DFT results

When a two-dimensional (2D) nanosheet of GeSiP2 (space group Cm) (1 ML) is calculated with PET-OMat-S+D3(BJ) (machine-learned potential), the cleavage energy is 0.33 J/m2.
When Zr6FeTe2 (space group P31m) is calculated with r²SCAN, the density of states within about 0.4 eV of the Fermi level is 0.789 states/eV per atom.
When NbWSe3Te (space group P3m1) is calculated with r2SCAN+rVV10 (remark: doubtful: the average over energy may be far from the value at the Fermi level itself, and can even change the other way), the density of states within about 0.4 eV of the Fermi level is 0.454 states/eV per atom.
When FeNi (P4/mmm) is measured, the volume is 11.49 Å³/atom (diffraction). When L10 FeNi (space group P4/mmm) is calculated with GGA-PBEsol, the volume is 10.8 Å³/atom.
We ran DFT-LDA on the (11-20) facet of In2AlP2As (space group P3m1) (thickness t = 6.1 Å) and found that its calculated smallest direct gap is 0.640 eV.
We ran GGA-PBEsol on Y2Sc4AlGaN8 (space group P1) and found that its mean electron mass is 0.28 m_e.
In the lab, bulk SiO2 (α-quartz, P3121) shows a band gap of 8.9 eV. We ran HSE06@PBE on the (0001) facet of α-quartz SiO2 (space group P3_221) (thickness t = 10.9 Å) and found that its calculated band gap is 5.69 eV.
As measured, PtAl2 (Fm-3m) has a volume of 17.20 Å³/atom (diffraction). We ran GGA-PBEsol on fluorite-type PtAl2 and found that its volume is 17.1 Å³/atom.
When Cu replacing Ge (Cu_Ge) (site 4 of 4) in Ge2STe (space group Cm) (1 out of 16) is calculated with GGA-PBEsol, the calculated widest gap near the Fermi level is 0.338 eV and the calculated gap between filled and empty levels is 0.000 eV.
We ran r²SCAN on the (11-20) facet of NiTeSe (space group P3m1) (thickness t = 7.5 Å) and found that its density of states within about 0.2 eV of the Fermi level is 0.566 states/eV per atom.
We ran GGA-PBEsol on the (100) facet of D022 VAl3 (space group I4/mmm) (thickness t = 5.6 Å) and found that its density of states within about 0.2 eV of the Fermi level is 0.691 states/eV per atom, its spin polarisation near the Fermi level is -15.27 % and its largest spin moment on one atom is 0.594 μB.
When CdPbSSe (space group I-4m2) is calculated with SevenNet-l3i5 (machine-learned potential), the energy of formation is -0.51 eV/atom.
We ran PBE+D3(BJ) on a two-dimensional (2D) nanosheet of TiSSe (space group P3m1) (3-layer-thick film) and found that its cleavage energy is 0.56 J/m2.
Experiment gives Bi2O2Se (I4/mmm) an ionisation energy of 5.1 eV (n-type, valence band level). We ran DFT-LDA on the (101) surface of Bi2O2Se (space group I4/mmm) (11.0 Å film) and found that its ionization energy is 4.80 eV.
We ran PBE0@PBE on a (110) slab of InSb (roughly 9 Å in thickness, outermost Sb sites occupied by As) and found that its electron affinity is 3.56 eV.
When TiNiSi2 (space group P4/mmm) is calculated with GGA-PBE, the lattice constant a is 3.809 Å and the lattice constant c is 3.540 Å.
We ran GGA-PBEsol on a neutral W-on-Zr antisite in Zr3W2Si3 (space group P63/mcm) (32-atom cell, from the pure elements) and found that its defect formation energy is 1.85 eV.
We ran r2SCAN+rVV10 on In2SeS (space group Cm) and found that its volume is 28.0 Å³/atom.
We ran PBE+D3(BJ) on a two-dimensional (2D) nanosheet of Sc2Sb2SeTe5 (space group Cm) (2-layer-thick film) and found that its mean distance to the nearest neighbour is 2.878 Å, its height between the outermost atoms is 17.65 Å and its mean spacing of the layers is 10.30 Å.
We ran GGA-PBE on the (11-20) facet of LaCo2Ge (space group R-3m) (thickness t = 6.1 Å) and found that its density of states within about 0.2 eV of the Fermi level is 0.803 states/eV per atom.
We ran GGA-PBEsol on HfScW2VMo (space group Cm) and found that its volume is 17.3 Å³/atom.
When Ca replacing K (Ca_K) in KMgP (space group Cmme) (1 in every 8, with -4.5% equibiaxial strain parallel to (110) in the ordered crystal's frame) is calculated with GGA-PBEsol, the lattice constant a is 5.970 Å, the lattice constant b is 6.346 Å, the lattice constant c is 7.185 Å, the mean distance from the doped site to its 14 nearest neighbours is 3.421 Å and the change in volume per atom is -0.605 %.
We ran DFT-LDA on the (001) facet of AgTcO4 (space group I4_1/a) (thickness t = 8.3 Å) and found that its electron affinity is 6.10 eV.
When the (11-20) facet of SnSiGe2 (space group P3m1) (8.2 Å slab, dangling bonds saturated with H) is calculated with optB88-vdW (remark: doubtful: it includes the strain energy of another functional's geometry), the surface energy relative to the bulk and H2 molecules is 0.298 J/m².